At the DFT (LDA) level, a 2D sheet of ZrSnS4 (space group C2/m, No. 12) (1-layer) shows an ionization potential of 6.67 eV. At the optB86b-vdW level, a substitutional aluminum impurity at the germanium site in WGe2 (tungsten digermanide) (space group I4/mmm, No. 139) (substituted fraction x = 1/18) shows a mean density of states in a window of roughly ±0.4 eV centred on EF of 0.272 states/eV per atom. According to DFT-PBEsol, a neutral phosphorus-site vacancy (next to 2 Al and 2 In) in InAl2P3 (space group Imm2, No. 44) (periodic cell with 30 atoms) has a mean outward relaxation of the nearest neighbours around the defect of -0.212 Å and a largest displacement of a host atom of 0.482 Å. According to DFT-PBE, the (11-20) surface of Tl2CO (space group P3m1) (7.7 Å film) has an ionization potential of 5.01 eV. At the PET-MAD-S 1.6 (machine-learned potential) level, GeSc2Se2Te2 (space group Imm2, No. 44) shows an average volume per atom of 26.8 Å3/atom. At the DFT-PBE level, a substitutional aluminum impurity at the silicon site in NbSiC2 (space group P63mc, No. 186) (substituted fraction x = 1/8) (remark: doubtful: it includes the strain energy of another functional's geometry) shows a substitution energy E_sub of -0.24 eV. At the MEAM (force field) level, the (1 1 1) surface of bcc elemental iron (space group Im-3m, No. 229) (film thickness 7.3 Å) shows an E_surf of 2.56 J m-2. In the lab, Fe (Im-3m) shows a mean surface energy of 2.1 J/m² (generally measured just below the melting point). At the DFT-PBEsol level, a substitutional zinc impurity at the aluminum site in Sc4InAl2GaN8 (space group P2/m, No. 10) (substituted fraction x = 1/4) shows a cell parameter a of 5.400 Å, a b-axis length of 3.093 Å, a lattice parameter c of 10.29 Å, an average of the 6 shortest interatomic distances from the doping site of 2.222 Å and a per-atom volume change ΔV/V0 of 0.976 %. According to PET-OMat-S (machine-learned potential), a neutral manganese-site vacancy (next to 4 Mn and 4 Ru) in inverse Heusler Mn2RuSi (relative to the pure elements, supercell of 32 atoms) has a defect formation energy of 1.90 eV. At the DFT (LDA) level, the (1 1 0) surface of Cs2HgO2 (space group I4/mmm, No. 139) (film thickness 12.8 Å) (remark: doubtful: it includes the strain energy of another functional's geometry) shows an E_surf of 0.22 J m-2. At the DFT-PBE level, a neutral nitrogen-site vacancy (next to 4 Nb and 2 Ta) in TaNb3N4 (space group P-6m2, No. 187) (periodic cell with 24 atoms) shows a mean density of states in a window of roughly ±0.4 eV centred on EF of 0.262 states/eV per atom. At the GFN1-xTB (tight binding) level, cubic indium(III) nitride shows an average volume per atom of 17.4 Å3/atom. Experiment gives InN (P63mc) a volume of 15.39 Å³/atom (diffraction).